Simulation summary

With DFT-HSE06, we obtain for rhombohedral perovskite BiAlO3 an a-axis lattice constant of 5.366 angstrom and a lattice constant c of 13.38 angstrom. In experiments on it, a = 5.375, c = 13.391 Å (powder).
Calculations on a Ti-on-Zr substitution (TiZr) in beta-zirconium monosilicide [Cmcm, orthorhombic] (substituted fraction x = 1/12) with DFT-r2SCAN yield an a-axis lattice constant of 3.753 angstrom, a unit-cell parameter b of 9.904 angstrom, a lattice constant c of 3.746 angstrom, an average distance from the dopant site to its 7 nearest neighbors of 2.733 angstrom and a relative change in volume per atom of -1.206 %.
With DFT-r2SCAN, we obtain for Zn substituting for Cu (site 2 of 4) in Ag3Cu4 [I4mm] (12.5% Zn) an a-axis lattice constant of 2.827 angstrom, a lattice constant c of 24.80 angstrom, an average distance from the dopant site to its 13 nearest neighbors of 2.710 angstrom and a relative change in volume per atom of 1.062 %.
Calculations on a sheet of In2Te3 with DFT-PBEsol yield an a-axis lattice constant of 4.243 angstrom, a unit-cell parameter b of 4.255 angstrom and a thickness between the outermost atoms of 7.061 angstrom.
With DFT-r2SCAN, we obtain for TiNbMo14 [Cmmm] an a-axis lattice constant of 6.314 angstrom, a unit-cell parameter b of 8.925 angstrom and a lattice constant c of 8.947 angstrom.
Calculations on Cs2BaI4 [C2/m, monoclinic] with DFT-r2SCAN yield an a-axis lattice constant of 15.37 angstrom, a unit-cell parameter b of 5.150 angstrom, a lattice constant c of 10.52 angstrom, a D_calc of 4.047 g/cc, a mean nearest-neighbour (NN) spacing of 3.578 angstrom and a cell angle beta (conventional cell) of 116.2 deg. When Cs2BaI4 (phase not stated) is measured, the density is 4.5 g/cm³ (Eu-doped).
With DFT-r2SCAN, we obtain for Sn2TiO4 [P42/mbc, tetragonal] an a-axis lattice constant of 8.541 angstrom and a lattice constant c of 5.935 angstrom. In experiments on Sn2TiO4 (P42/mbc), a = 8.492, c = 5.923 Å (X-ray diffraction).
With DFT-PBEsol, we obtain for NbNi35 [P-6m2, hexagonal] an a-axis lattice constant of 7.381 angstrom and a lattice constant c of 8.073 angstrom.